Simulation summary

We ran r²SCAN on Ti6SiSb (space group P-6m2) (at 7.5 GPa) and found that its volume is 16 Å³/atom.
We ran RPBE on AlGa$_3$Y$_2$N$_6$ (space group No. 156) and found that its computed smallest direct gap is 1.552 eV.
We ran SevenNet-l3i5 (machine-learned potential) on TaZrC (space group No. 156) (remark: doubtful: the cell is unstable against strain in DFT) and found that its elastic constant C44 is 57.30 GPa, its Poisson's ratio (Hill average) is 0.319, its longitudinal speed of sound in a polycrystal is 5.246 km/s, its transverse speed of sound in a polycrystal is 2.707 km/s and its elastic Debye temperature is 360.9 K.
We ran HSE06@PBE on MoSSe (space group P-6m2) (+4.5% shear strain between [11-20] and [1-100]) and found that its computed band gap is 1.2 eV. Measurements on MoSSe (P3m1) find an optical gap of 1.68 eV (film, 1 layer, photoluminescence).